## ordered Ge0.5Si0.5O2 [Cmmm], under uniaxial strain of +1.6% in the [100] direction, other dimensions fixed
GW (G0W0 from PBE) results
theoretical smallest direct gap: 5.334 eV

## ordered In0.5Ga0.5P0.5Sb0.5 [R3m], at 3 GPa
optB88-vdW results
volume per atom: 27.2 Å³/atom

## Ni [Fm-3m]
PBEsol results
lattice parameter a: 3.461 Å
crystallographic density D_x: 9.402 g/cm³
avg. NN distance r_NN: 2.447 Å
minimum nearest-neighbour distance for Ni: 2.447 Å
experimental value: a = 3.524 Å (fcc), density = 8.9 g/cm³ (fibre)

## Sr2TiRuO6 [P4/mmm], +3% uniaxial strain along [100]
LDA results
average DOS within approximately ±0.2 eV of the Fermi level: 0.362 states/eV per atom

## cubic perovskite SrFeO3, in the unit cell of BaFeO3
PW91 results
net magnetization: 0.72 μB/atom
experimental value: unstrained SrFeO3 (Pm-3m): saturation moment per atom = 0.7 μB (in a saturating field, 4 K, pulsed-field magnetization along [111])

## RuRh3Co2 [C2/m], ε_biax = +2.4% in the (001) plane
PBEsol results
theoretical E_g: 0.00 eV

## MoSeTe [P-6m2]
vdW-DF2 results
volume per atom: 27.1 Å³/atom

## PbNdV2O5 [P4/mmm]
r2SCAN+rVV10 results
remark: doubtful
average DOS within approximately ±0.2 eV of the Fermi level: 0.568 states/eV per atom

## YLuO3 [P63/mmc]
PBE results
volume per atom: 14.8 Å³/atom

## Ti8C5 [R-3m], ε_biax = +0.5% in the (11-20) plane
r2SCAN+D3(BJ)-ATM results
average DOS within approximately ±0.4 eV of the Fermi level: 0.472 states/eV per atom
strain energy: 0.786 meV atom⁻¹
half-trace of the in-plane stress tensor (compression negative): 1.985 GPa

## MgCd5S3Te3 [Pm], ε_biax = +2.4% in the (001) plane
PBE results
volume per atom: 30.9 Å³/atom

## SrAl2HfO6 [I-42m], in the unit cell of BaAl2HfO6
r2SCAN results
m_e*: 1.24 m₀

## CsCl-type MnZn, ε_biax = -0.8% in the (001) plane
PBE results
crystallographic density D_x: 7.235 g/cm³
avg. NN distance r_NN: 2.618 Å
minimum first-shell distance around Zn: 2.618 Å
maximum first-shell bond length around zinc: 2.618 Å
strain perpendicular to the (001) plane: 1.646 %

## Ba2BiNbO6 [Amm2]
r2SCAN results
hole effective mass m_h* harmonically averaged over directions: 0.278 m₀

## CoAg2Cu [R3m], under uniaxial strain of -3% in the [0001] direction
PBE results
average DOS within approximately ±0.2 eV of the Fermi level: 0.730 states/eV per atom
mean Fermi speed: 4.023 10⁵ m/s
spin polarization near the Fermi level: -59.17 %
highest spin moment of any atom: 1.729 μB
strain energy: 6.643 meV atom⁻¹
axial stress under uniaxial loading (tensile positive): -4.755 GPa

## PtMo2ReS8 [P3m1]
PBE+D3(BJ) results
average DOS within approximately ±0.4 eV of the Fermi level: 0.431 states/eV per atom
spin polarization near the Fermi level: 4.37 %
highest spin moment of any atom: 0.198 μB